Within WC, a sheet of CdCl2 is found to have an ionization potential of 8.0 eV. Within PBEsol, the neutral V_Cl defect (next to 1 Cd and 2 Mg) in a sheet of ordered Mg₀.₅Cd₀.₅Cl₂ (24-atom cell) (remark: doubtful) is found to have an ionization potential of 5.1 eV. A two-dimensional (2D) nanosheet of BiGa₂SbTe₆ was studied in PW91, where its ionization potential equals 5.2 eV. A two-dimensional (2D) nanosheet of InS was studied in HSE06, where its ionization potential equals 6.9 eV. Within rSCAN, a two-dimensional (2D) nanosheet of ordered MoSe₀.₅S₁.₅ is found to have an ionization potential of 6.0 eV. Within PBE, the (311) face of Ge (8.7 Å film, hydrogen-capped) is found to have an ionization potential of 4.8 eV. Within PBE, a two-dimensional (2D) nanosheet of monoclinic HfS₃SeSn (space group Cm) (2 layers) (remark: doubtful) is found to have an ionization potential of 6.5 eV. The (11-20) face of rhombohedral ordered In₀.₅Al₀.₅P₀.₅Sb₀.₅ (space group R3m) (8.4 Å film) was studied in r²SCAN, where its ionization potential equals 5.1 eV. Within PBE, the (10-10) face of bromellite (BeO) (18.7 Å film) is found to have an ionization potential of 6.8 eV. The (010) surface of Ga2AlAs3 (space group Cm) (18.1 Å film) was studied in HSE06@PBE, where its ionization potential equals 5.4 eV. Within r2SCAN+D3(BJ), a two-dimensional (2D) nanosheet of orthorhombic ClGaTe (space group Pnnm) (1 layer) is found to have an ionization potential of 6.8 eV. Within PBEsol, the (010) face of monoclinic ordered GeS₀.₂Se₀.₄Te₀.₄ (space group Cm) (4.0 Å film) is found to have an ionization potential of 4.9 eV. The (010) surface of orthorhombic MgSiN2 (space group Pna21) (9.7 Å film) was studied in HSE06@PBE, where its ionization potential equals 6.4 eV. Within PBEsol, the (010) surface of In2GaAlP4 (space group Cm) (4.0 Å film) is found to have an ionization potential of 5.7 eV. Within rev-vdW-DF2, a two-dimensional (2D) nanosheet of monoclinic BiSb₅Se₂Te₇ (space group Cm) (2 layers) (remark: doubtful) is found to have an ionization potential of 5.2 eV. The (100) surface of HfO2 (space group P42/nmc) (10.8 Å film) was studied in PBEsol, where its ionization potential equals 5.9 eV. Within PBE, a two-dimensional (2D) nanosheet of HfS₅SeSn₂ is found to have an ionization potential of 6.1 eV. Within HSE06@PBE, the (100) face of orthorhombic ordered Ge₀.₂₅Si₀.₇₅ (space group Pmn2₁) (5.9 Å film, hydrogen-capped) is found to have an ionization potential of 5.5 eV. Within LDA, a slab model of the (001) surface of AlO₄Ta (about 10 Å thick, with Se for the outermost O) is found to have an ionization potential of 6.2 eV. The (010) face of α-GaHO₂ (space group Pnma) (7.4 Å film) was studied in PBE, where its ionization potential equals 6.6 eV. Within PBE, the (11-20) face of rhombohedral MgSeSrTe (space group R3m) (8.7 Å film) is found to have an ionization potential of 4.6 eV. Within r²SCAN, the (11-20) face of trigonal ordered Sc₀.₅In₀.₅N (space group P3m1) (5.3 Å film) is found to have an ionization potential of 4.5 eV. Within PBE, the (010) surface of HfSnO4 (space group Pnc2) (9.8 Å film) is found to have an ionization potential of 7.6 eV. Within PBEsol, a two-dimensional (2D) nanosheet of AlGaIn₁₀Te₁₂ (remark: doubtful) is found to have an ionization potential of 5.4 eV. The (100) face of orthorhombic Ag₂S (space group Cmcm) (6.9 Å film) was studied in PBE, where its ionization potential equals 5.3 eV. Within HSEsol, the (11-20) face of rhombohedral PbSeSnTe (space group R3m) (8.8 Å film) is found to have an ionization potential of 4.9 eV. As measured, CdSe (P63mc) has an ionisation energy of 6.62 eV (photoemission). The (10-10) face of cadmoselite (CdSe) (7.5 Å film) was studied in PBE, where its ionization potential equals 5.6 eV. As measured, BaSe (cubic, Fm-3m) has an ionisation energy of 4.7 eV (298 K, photoelectric threshold). Within PBE+rVV10L, the (001) face of rock-salt BaSe (space group Fm-3m) (16.4 Å film) is found to have an ionization potential of 4.3 eV. Within PBEsol, a neutral Se vacancy in a sheet of GaSe (36-atom cell) is found to have an ionization potential of 5.5 eV. The (101) surface of Na4SSe (space group P4/mmm) (3.8 Å film) was studied in PBE+D3(BJ), where its ionization potential equals 3.9 eV. A sheet of In2Ga4Se3S3 was studied in HSE06 (remark: doubtful), where its ionization potential equals 6.5 eV. Within r²SCAN, a slab model of the (0001) surface of O₂Si (about 7 Å thick, with Se for the outermost O) is found to have an ionization potential of 6.7 eV.